compound	space group	case	method	result	expt.
ZnRh2Se4	Fd-3m	temperature: 300	r²SCAN+rVV10	lattice thermal conductivity in its best direction at 300 K by the Boltzmann equation in r2SCAN 14.87 W/(m K); mean lattice thermal conductivity with one isotope of each element at 300 K by the Boltzmann equation in r2SCAN 15.21 W/(m K); share of the heat-carrying phonons' scattering that is by four-phonon collisions at 300 K by the Boltzmann equation in r2SCAN 4.0 %; free path beyond which half of the heat is carried at 300 K by the Boltzmann equation in r2SCAN 139.9 nm; lattice thermal conductivity along a at 300 K by the Boltzmann equation in r2SCAN 14.87 W/(m K); lattice thermal conductivity along b at 300 K by the Boltzmann equation in r2SCAN 14.87 W/(m K)	-
Ba3(AsO4)2 (barium arsenate)	R-3m, rhombohedral	temperature: 300	r2SCAN meta-GGA	lattice thermal conductivity in its best direction at 300 K by the Boltzmann equation in r2SCAN 1.51 W/(m K); mean lattice thermal conductivity with one isotope of each element at 300 K by the Boltzmann equation in r2SCAN 1.42 W/(m K); share of the heat-carrying phonons' scattering that is by four-phonon collisions at 300 K by the Boltzmann equation in r2SCAN 23.3 %; free path beyond which half of the heat is carried at 300 K by the Boltzmann equation in r2SCAN 6.6 nm; lattice thermal conductivity along a at 300 K by the Boltzmann equation in r2SCAN 1.37 W/(m K); lattice thermal conductivity along b at 300 K by the Boltzmann equation in r2SCAN 1.37 W/(m K)	-
monoclinic arsenic telluride	-	temperature: 300	r²SCAN+rVV10	lattice thermal conductivity in its best direction at 300 K by the Boltzmann equation in r2SCAN 2.24 W/(m K); mean lattice thermal conductivity with one isotope of each element at 300 K by the Boltzmann equation in r2SCAN 1.27 W/(m K); share of the heat-carrying phonons' scattering that is by four-phonon collisions at 300 K by the Boltzmann equation in r2SCAN 9.7 %; free path beyond which half of the heat is carried at 300 K by the Boltzmann equation in r2SCAN 10.5 nm; lattice thermal conductivity along a at 300 K by the Boltzmann equation in r2SCAN 0.60 W/(m K); lattice thermal conductivity along b at 300 K by the Boltzmann equation in r2SCAN 2.24 W/(m K)	thermal conductivity = 0.025 W/(cm K) (300 K, lattice part)
Pt2Os6CaSrSb24	R-3, rhombohedral	temperature: 300	r2SCAN meta-GGA	lattice thermal conductivity in its best direction at 300 K by the Boltzmann equation in r2SCAN 0.85 W/(m K); mean lattice thermal conductivity with one isotope of each element at 300 K by the Boltzmann equation in r2SCAN 0.78 W/(m K); share of the heat-carrying phonons' scattering that is by four-phonon collisions in r2SCAN at 300 K 30 %; free path beyond which half of the heat is carried at 300 K by the Boltzmann equation in r2SCAN 2.7 nm; lattice thermal conductivity along a at 300 K by the Boltzmann equation in r2SCAN 0.74 W/(m K); lattice thermal conductivity along b at 300 K by the Boltzmann equation in r2SCAN 0.74 W/(m K)	-
CaDyLuTa2WN6	C2221	temperature: 300	r2SCAN meta-GGA	lattice thermal conductivity in its best direction at 300 K by the Boltzmann equation in r2SCAN 28.74 W/(m K); mean lattice thermal conductivity with one isotope of each element at 300 K by the Boltzmann equation in r2SCAN 26.88 W/(m K); share of the heat-carrying phonons' scattering that is by four-phonon collisions at 300 K by the Boltzmann equation in r2SCAN 4.5 %; free path beyond which half of the heat is carried at 300 K by the Boltzmann equation in r2SCAN 112.0 nm; lattice thermal conductivity along a at 300 K by the Boltzmann equation in r2SCAN 27.61 W/(m K); lattice thermal conductivity along b at 300 K by the Boltzmann equation in r2SCAN 28.74 W/(m K)	-
Zn3CdSb8	P21, monoclinic	temperature: 300	r²SCAN+rVV10	lattice thermal conductivity in its best direction at 300 K by the Boltzmann equation in r2SCAN 4.62 W/(m K); mean lattice thermal conductivity with one isotope of each element at 300 K by the Boltzmann equation in r2SCAN 4.35 W/(m K); share of the heat-carrying phonons' scattering that is by four-phonon collisions at 300 K by the Boltzmann equation in r2SCAN 9.9 %; free path beyond which half of the heat is carried at 300 K by the Boltzmann equation in r2SCAN 224.2 nm; lattice thermal conductivity along a at 300 K by the Boltzmann equation in r2SCAN 4.62 W/(m K); lattice thermal conductivity along b at 300 K by the Boltzmann equation in r2SCAN 4.60 W/(m K)	-
Re2WTe4	P-1, triclinic	temperature: 300	r²SCAN+rVV10	lattice thermal conductivity in its best direction at 300 K by the Boltzmann equation in r2SCAN 6.77 W/(m K); mean lattice thermal conductivity with one isotope of each element at 300 K by the Boltzmann equation in r2SCAN 6.51 W/(m K); share of the heat-carrying phonons' scattering that is by four-phonon collisions at 300 K by the Boltzmann equation in r2SCAN 1.6 %; free path beyond which half of the heat is carried at 300 K by the Boltzmann equation in r2SCAN 136.4 nm; lattice thermal conductivity along a at 300 K by the Boltzmann equation in r2SCAN 6.50 W/(m K); lattice thermal conductivity along b at 300 K by the Boltzmann equation in r2SCAN 6.51 W/(m K)	-
GeOsS	Pmn21	temperature: 300	r²SCAN+rVV10	lattice thermal conductivity in its best direction at 300 K by the Boltzmann equation in r2SCAN 29.54 W/(m K); mean lattice thermal conductivity with one isotope of each element at 300 K by the Boltzmann equation in r2SCAN 30.18 W/(m K); share of the heat-carrying phonons' scattering that is by four-phonon collisions at 300 K by the Boltzmann equation in r2SCAN 3.0 %; free path beyond which half of the heat is carried at 300 K by the Boltzmann equation in r2SCAN 95.7 nm; lattice thermal conductivity along a at 300 K by the Boltzmann equation in r2SCAN 29.54 W/(m K); lattice thermal conductivity along b at 300 K by the Boltzmann equation in r2SCAN 26.92 W/(m K)	-
SnCs2GeTe4	P21/c, monoclinic	temperature: 300	r²SCAN+rVV10	lattice thermal conductivity in its best direction at 300 K by the Boltzmann equation in r2SCAN 0.21 W/(m K); mean lattice thermal conductivity with one isotope of each element at 300 K by the Boltzmann equation in r2SCAN 0.21 W/(m K); share of the heat-carrying phonons' scattering that is by four-phonon collisions at 300 K by the Boltzmann equation in r2SCAN 15.8 %; free path beyond which half of the heat is carried at 300 K by the Boltzmann equation in r2SCAN 4.4 nm; lattice thermal conductivity along a at 300 K by the Boltzmann equation in r2SCAN 0.20 W/(m K); lattice thermal conductivity along b at 300 K by the Boltzmann equation in r2SCAN 0.20 W/(m K)	-
rutile germanium dioxide	-	temperature: 300	r2SCAN meta-GGA	lattice thermal conductivity in its best direction at 300 K by the Boltzmann equation in r2SCAN 62.24 W/(m K); mean lattice thermal conductivity with one isotope of each element at 300 K by the Boltzmann equation in r2SCAN 49.33 W/(m K); share of the heat-carrying phonons' scattering that is by four-phonon collisions at 300 K by the Boltzmann equation in r2SCAN 2.0 %; free path beyond which half of the heat is carried at 300 K by the Boltzmann equation in r2SCAN 61.6 nm; lattice thermal conductivity along a at 300 K by the Boltzmann equation in r2SCAN 39.01 W/(m K); lattice thermal conductivity along b at 300 K by the Boltzmann equation in r2SCAN 39.01 W/(m K)	GeO2 (P42/mnm): thermal conductivity = 52.9 W/(m K) (film, 1100 nm, along c, 300 K, time-domain thermoreflectance)
InCdHgCuTe4	I-4, tetragonal	temperature: 300	r2SCAN meta-GGA	lattice thermal conductivity in its best direction at 300 K by the Boltzmann equation in r2SCAN 1.99 W/(m K); mean lattice thermal conductivity with one isotope of each element at 300 K by the Boltzmann equation in r2SCAN 1.87 W/(m K); share of the heat-carrying phonons' scattering that is by four-phonon collisions at 300 K by the Boltzmann equation in r2SCAN 21.4 %; free path beyond which half of the heat is carried at 300 K by the Boltzmann equation in r2SCAN 78.6 nm; lattice thermal conductivity along a at 300 K by the Boltzmann equation in r2SCAN 1.99 W/(m K); lattice thermal conductivity along b at 300 K by the Boltzmann equation in r2SCAN 1.99 W/(m K)	-
AlGaSb2	R3m, rhombohedral	temperature: 300	r²SCAN+rVV10	lattice thermal conductivity in its best direction at 300 K by the Boltzmann equation in r2SCAN 41.19 W/(m K); mean lattice thermal conductivity with one isotope of each element at 300 K by the Boltzmann equation in r2SCAN 41.02 W/(m K); share of the heat-carrying phonons' scattering that is by four-phonon collisions at 300 K by the Boltzmann equation in r2SCAN 19.0 %; free path beyond which half of the heat is carried at 300 K by the Boltzmann equation in r2SCAN 830.2 nm; lattice thermal conductivity along a at 300 K by the Boltzmann equation in r2SCAN 41.19 W/(m K); lattice thermal conductivity along b at 300 K by the Boltzmann equation in r2SCAN 41.19 W/(m K)	-
PbCs2Ge	I41/a, tetragonal	-	r2SCAN meta-GGA	lattice thermal conductivity in its best direction at 300 K by the Boltzmann equation in r2SCAN 0.21 W/(m K)	-